tetragonal Mn2Si (#139), (103) face; r2SCAN meta-GGA; E_vac − EF 4.70 eV
Ba3ZnTa2O9 (P-3m1); r2SCAN meta-GGA; density 7.92 g/cc; E_hull (compound itself excluded from the hull) -45 meV per atom; crystal binding energy relative to isolated atoms 6.38 eV per atom; vs expt.: density 7.944 g/cm³ (hexagonal perovskite, ceramic, X-ray density)
cubic Pb15ZnTe16 (#229), (100) face; r2SCAN meta-GGA; surface energy per unit area 0.21 J m⁻²
trigonal ScHf2N3 (#164), (10-12) face; the study of adsorption in HSE06 (starting from r2SCAN's structures); HSE06 ΔE_ads(H) -0.60 eV
cubic Ge7RuF32 (#217); HSE06 hybrid DFT; theoretical energy band gap 3.56 eV
orthorhombic Sr3CuAu2 (#62); HSE06 hybrid DFT; theoretical energy band gap 0.00 eV
ilmenite-type zinc metastannate (#148); G0W0 with the Wannier-Mott model (from r2SCAN) (remark: with the binding by the Wannier-Mott model); theoretical G0W0+BSE optical gap 3.57 eV; lowest direct exciton energy (G0W0+BSE) 3.67 eV; vs expt.: band gap 3.7 eV (powder, optical absorption)
tetragonal SrCu4Sn2 (#140), (310) face; r2SCAN meta-GGA (remark: on (310), C next to Sr, H to Cu); DFT-r2SCAN energy of side-by-side CH4 dissociation products 0.09 eV